First-principles data

When AuCd2InS4 (I-42m) is calculated with GGA-PBEsol, the atomic volume is 24.1 A^3/atom. We ran BEEF-vdW on trigonal Al6P5As (No. 156) (under 1.5 GPa) and found that its calculated minimum vertical band gap is 2.433 eV. We ran HISS+SOC on MoSSe (Cm) and found that its calculated energy gap is 1.46 eV. Measurements on MoSSe (Janus 1H monolayer, P3m1) find an optical gap of 1.75 eV (monolayer, 77 K, photoluminescence). When tetragonal WNi6Sn (No. 123) is calculated with GGA-PBEsol (remark: without LO-TO splitting), the highest-frequency Γ mode without LO–TO splitting is 267 cm-1.